compound, symmetry, system, functional, calculated VBM–CBM gap [eV], expt.
trigonal Al2CuRu3, "P-3m1, #164", "(10-10) slab, 14.5 Å thick", HSE12s, 0.00, -
Ta2N, P-31m, "(10-11) surface, 13.4 Å film", DFT (PBEsol), 0.00, "bulk Ta2N (hexagonal, P63/mmc): band gap = 0 eV (metallic, no gap)"
TiTa2NbC4, P4mm, "(110) surface, 4.4 Å film", HSE06 hybrid DFT, 0.00, -
orthorhombic HRhS2, "Pmn21, #31", "atomically thin sheet, 1-layer slab", HSE06+D3, 1.72, -
trigonal RhKSe2, "P-3m1, #164", "(11-20) slab, 9.6 Å thick", HSEsol, 0.91, -
B20 AlPt, "P213, #198", -, LDA (VWN), 0.00, "band gap = 0 eV (cubic chiral B20 (FeSi type), metallic, no gap)"
tetragonal Rh2YB2C, "I4/mmm, #139", "(100) slab, 3.7 Å thick", HSE06 hybrid DFT, 0.00, -
Ag4Cu, I4/m, -, HSE06 hybrid DFT, 0.00, -
orthorhombic Al2SSe2, "Imm2, #44", -, SCAN, 2.76, -
Mo2GaC, -, "(10-10) film, about 8 Å thick", HISS, 0.00, -
IrLaGe2, -, "(001) surface slab, thickness: approx. 9 Å", HSE06 hybrid DFT, 0.00, -
PdPtSc2, -, "(110) surface slab, ~9 Å thick, outermost Pd replaced by Ru", HISS+SOC, 0.00, -
orthorhombic AgSr4, "Fdd2, #43", "(010) slab, 3.8 Å thick", r2SCAN meta-GGA, 0.00, -
Ba2CuP2O8, -, "(001) film, about 13 Å thick, with S for the outermost O", DFT (PBEsol), 0.18, -
tetragonal GaPdRuHf, "I-4m2, #119", "(100) slab, 8.4 Å thick", r²SCAN+rVV10, 0.00, -
tetragonal Ni2SrSi2, "I4/mmm, #139", -, HISS, 0.00, -
tetragonal Ti2HfC2N, "I4mm, #107", "(110) slab, 8.8 Å thick", HSE06 hybrid DFT, 0.00, -
hexagonal Sn3Cu2, "P63/mmc, #194", "(0001) slab, 12.6 Å thick", BEEF-vdW, 0.00, -
monoclinic GaIn2TeSe2, "Cm, #8", "atomically thin sheet, 1-layer slab", HISS, 2.50, -
monoclinic Cr2MnAg2S6, "C2/m, #12", -, LDA+U, 0.00, -
wolframite-type TaScO4, "P2/c, #13", -, evGW@r²SCAN, 6.80, -
karelianite (V2O3), -, "(10-11) slab, 7.9 Å thick", DFT (PBEsol), 0.00, "bulk V2O3 (monoclinic, antiferromagnetic insulator, C2/c): band gap = 0.75 eV (single crystal, optical conductivity)"
trigonal ordered K1.5Na1.5Bi, "P3m1, #156", "(11-20) slab, 11.3 Å thick", HSE06 hybrid DFT, 0.54, -
monoclinic VRe2Se5Te, "Cm, #8", -, PBEsol+DMFT, 0.00, -
orthorhombic ordered Mn2IrRh2PtAl0.5Ga1.5, "Fmm2, #42", -, HSE06 hybrid DFT, 0.00, -
cubic RhIrMnHf, "F-43m, #216", "(110) slab, 6.6 Å thick", HISS, 0.00, -
tetragonal Zn2HfSc, "P4/mmm, #123", "(110) slab, 9.2 Å thick", DFT (PBEsol), 0.00, -
Co2Pt2NiAl, C2/m, "(010) surface, 3.7 Å film", r²SCAN+rVV10, 0.00, -
tetragonal MgBa2S2I2, "I4/mmm, #139", "(100) slab, 9.9 Å thick", TM, 2.67, -
LiCdInSe3, Cm, "(010) surface, 6.3 Å film", HSE06 hybrid DFT, 2.54, -
Be2Ru, P63/mmc, -, r²SCAN+SOC, 0.00, "Be2Ru (phase not stated): band gap = 0 eV (a metal, no gap)"
monoclinic TiBaO3, "P21/m, #11", -, HSE06 hybrid DFT, 5.31, "TiBaO3 (P4mm): band gap = 3.1 eV (undoped, approximate)"